DFT results

1. WMo2 in P-3m1, biaxial ε∥ = +1.2%, (0001) plane: PET-OMat-S (machine-learned potential) E(ε) − E(0) 6.031 meV atom⁻¹, half-trace of the in-plane stress tensor (compression negative) 5.007 GPa
2. BaLa2TiO6 in R32, at 4 GPa: LDA calculated minimum direct band gap 2.101 eV
3. Pt2Co2GeSi3 in Pm: SevenNet-0 (machine-learned potential) softest optical mode frequency at q = 0 (negative if unstable) 62.92 1/cm
4. GeF2 in P212121, biaxial ε∥ = -0.5%, (100) plane: rev-vdW-DF2 cell volume per atom 16 A^3/atom; vs experiment: unstrained GeF2 (P212121): volume 16.73 Å³/atom (diffraction)